First-principles data

crystal	symmetry	system	experiment	functional	remark	result
BaMg2Ag2	P4/nmm	-	-	DFT (PBE)	-	net magnetic moment μ 0.0 μ_B/atom
NaMgSb	P4/nmm	-	volume 27.57 Å³/atom (diffraction)	DFT (PBE)	-	cell volume per atom 28 Å³/atom
LuHfNbO6	C2/c	-	-	r²SCANh	-	net magnetic moment μ 0.0 μ_B/atom
GdMnRuH₆	#216	-	-	DFT (r2SCAN)	-	maximum local magnetic moment 6.98 μ_B; J_s 0.43 T; unsigned degree of spin polarisation at E_F 86 %; energy gain of the FM state over the most stable alternative spin configuration -44 meV per magnetic atom
MnCr2O2F4	P42/mnm	-	-	r²SCAN+U+rVV10	-	maximum local magnetic moment 4.12 μ_B; J_s 0.00 T; energy gain of the FM state over the most stable alternative spin configuration -19.8 meV per magnetic atom
TaI4Br	Pmmn	-	-	hybrid DFT (HSE06)	-	calculated E_g (direct) 2.35 eV
Mo₃Se₂I₂	#2	non-spin-polarized	-	DFT (r2SCAN)	-	cell volume per atom 25 Å³/atom
Cu₂BeBr₄	#121	-	-	AFQMC on cohesion (against r²SCAN)	-	AFQMC correction to the cohesive energy 0.04 eV/atom
MgCoRuSb	#216	-	-	DFT (r2SCAN)	-	net magnetic moment μ 0.0 μ_B/atom
Li4CoFe3O8	P-4m2	-	-	r²SCAN+U	-	ΔE_f -1.8 eV/atom
C15 CaNi2	Fd-3m	-	-	DFT (PBE)	-	net magnetic moment μ 0.0 μ_B/atom
V₉O₁₀	#2	-	-	r²SCAN+U	-	net magnetic moment μ 0.0 μ_B/atom
Ba₄Fe₄O₁₁	#38	-	-	DFT (r2SCAN)	-	mass density 5.90 g/cm3; E_coh 5.35 eV/atom
NaCuPdBr₆	#146	-	-	r²SCAN+rVV10	-	cell volume per atom 25 Å³/atom
GdCrF₆	#225	-	-	DFT (PBE)	-	calculated E_g (direct) 1.97 eV
AcBiTe	#62	-	-	DFT (r2SCAN)	-	mass density 8.69 g/cm3; E_coh 4.13 eV/atom; total density of states (TDOS) at E_F 0.009 per eV per atom
NbI3Br	P-1	-	-	hybrid DFT (HSE06)	-	calculated E_gap 1.4 eV
Y₂PuRu	#123	-	-	DFT (PBE)	-	maximum local magnetic moment 5.71 μ_B; J_s 0.00 T; unsigned degree of spin polarisation at E_F 0.0 %; energy gain of the FM state over the most stable alternative spin configuration -9 meV per magnetic atom
Co₂O(PO₄)	#74	-	-	r²SCAN+U	-	net magnetic moment μ 0.6 μ_B/atom
NaFe(SeO4)2	C2/m	-	-	DFT (r2SCAN)	-	ΔE_f -1.1 eV/atom
KAgI2	Pna21	-	-	r²SCAN+rVV10	-	ΔE_f -0.9 eV/atom
Mn₃OsO₆	#1	-	-	r²SCAN+U	-	ΔE_f -1.8 eV/atom
U₃Ir₃Sb₄	#220	-	-	DFT (PBE)	-	ΔE_f -0.5 eV/atom
CeAgAl₃	#107	-	-	DFT (r2SCAN)	the magnetic order is undecided	maximum local magnetic moment 0.97 μ_B; J_s 0.00 T; unsigned degree of spin polarisation at E_F 0.0 %; energy gain of the FM state over the most stable alternative spin configuration -1 meV per magnetic atom
BaAgCuO₄	#38	-	-	hybrid DFT (HSE06)	-	calculated E_g (direct) 2.80 eV
mercury tungstate	#15	-	-	hybrid DFT (HSE06)	-	calculated E_g (direct) 4.08 eV
La2Zn9Al8	R-3m	-	-	DFT (r2SCAN)	-	net magnetic moment μ 0.0 μ_B/atom
quartz-type BPO4	P3121	-	-	the RPA on formation and cohesion (on PBEsol's orbitals)	-	ACFDT-RPA formation energy -2.39 eV/atom; E_coh (RPA) 5.47 eV/atom
CrSi2O5	C2/m	-	-	r²SCAN+U	-	calculated E_gap 2.8 eV
KLi₂YBi₂	#164	-	-	DFT (r2SCAN)	-	shear modulus μ 20.4 GPa; Young's modulus E 48 GPa
Rb₂MnCl₅	#129	double counting: following, kelvin: 600	-	PBEsol+DMFT at 600 K, paramagnetic	-	DMFT band gap in the paramagnetic phase 1.3 eV; DMFT long-time local moment along one axis in the paramagnetic state, maximum over sites 4.0 μ_B; largest equal-time local moment along one axis in DMFT 4.12 μ_B
Ba₂Ni₃F₁₂	#148	-	-	r²SCAN+U	the magnetic order is undecided	maximum local magnetic moment 1.75 μ_B; J_s 0.19 T; energy gain of the FM state over the most stable alternative spin configuration 0.0 meV per magnetic atom